First-principles data

With PET-OMAD-S (machine-learned potential), we obtain for Hf2Sn2S7Te in Cm (at 6 GPa) a volume per atom of 21.1 Å3/atom. Calculations on cubic TiNbCl₆ in Fm-3m (at p = 1 GPa) with AM05 yield a volume per atom of 27.0 Å3/atom. Calculations on rhombohedral Zn₆GaBi in R-3m with PET-OMat-S (machine-learned potential) yield a volume per atom of 18.9 Å3/atom. With PBE, we obtain for rhombohedral AuLaTe₂ in R-3m a volume per atom of 31.0 Å3/atom. With SevenNet-l3i5 (machine-learned potential), we obtain for trigonal ordered MgSe₀.₂₅Te₀.₇₅ in P3m1 (+1% (0001) biaxial strain) a volume per atom of 32.9 Å3/atom. With PET-MAD-S 1.6 (machine-learned potential), we obtain for tetragonal Cu₂ZnZrSe₄ in I-42m a volume per atom of 23.0 Å3/atom. With PET-OMAD-S (machine-learned potential), we obtain for tetragonal Zr₂Ag in I4/mmm (at p = 1.5 GPa) a volume per atom of 20.2 Å3/atom. Experiment gives Zr2Ag (I4/mmm) at ambient pressure a volume of 21.08 Å³/atom (diffraction). Calculations on monoclinic W₃GeSi₅ in Cm (uniaxial strain ∥ [010]: +3%) with PBEsol yield a volume per atom of 14.0 Å3/atom. With PBE, we obtain for orthorhombic ordered TiSi₀.₅Ge₀.₅ in Pmmm (+3% (001) biaxial strain) a volume per atom of 15.6 Å3/atom. Calculations on tetragonal AlCu in P4/mmm with PET-OMat-S (machine-learned potential) yield a volume per atom of 13.8 Å3/atom. As measured, AlCu (C2/m) has a volume of 14.03 Å³/atom (diffraction). With PBE, we obtain for TaNbO5 in I4mm a volume per atom of 19.1 Å3/atom. With PET-OMat-S (machine-learned potential), we obtain for CuAu-ordered In₀.₅Ga₀.₅Sb a volume per atom of 33.2 Å3/atom. With EAM (force field), we obtain for gold a volume per atom of 17.9 Å3/atom. As measured, it has a volume of 16.88 Å³/atom (293 K, diffraction). With PBE, we obtain for cubic Cs₂RbBiF₆ in Fm-3m (+1.6% (001) biaxial strain) a volume per atom of 25.5 Å3/atom. Experimentally, unstrained Cs2RbBiF6 (Fm-3m) has a volume of 22.96 Å³/atom (diffraction). Calculations on tetragonal TiTaAg₂ in P4/mmm with PBE yield a volume per atom of 17.4 Å3/atom. Calculations on Nd4Ni3Si in R32 with PBE yield a volume per atom of 22.7 Å3/atom. With LDA, we obtain for orthorhombic ordered Ga₀.₇₅Al₀.₂₅P in Amm2 (at p = 3 GPa) a volume per atom of 19.5 Å3/atom. With vdW-DF, we obtain for tetragonal Cu₂InGaSe₄ in I-4 a volume per atom of 26.3 Å3/atom. Calculations on monoclinic HfWTi₂O₈ in Pm (+0.5% (001) biaxial strain) with vdW-DF-C09 yield a volume per atom of 11.2 Å3/atom. With PBE, we obtain for tetragonal niobium phosphide in I4₁md (+3% (001) biaxial strain) a volume per atom of 16.5 Å3/atom. With r²SCAN, we obtain for orthorhombic Ti₂CSi in Pmmn a volume per atom of 13.3 Å3/atom. Calculations on trigonal ordered Mg₀.₅Cd₀.₅Se in P3m1 with PBE yield a volume per atom of 28.4 Å3/atom. Calculations on cubic TiTaMoAl in F-43m with EAM (force field) yield a volume per atom of 17.5 Å3/atom. With PET-OMAD-S (machine-learned potential), we obtain for PdAl2Si2 in P-3m1 a volume per atom of 16.8 Å3/atom.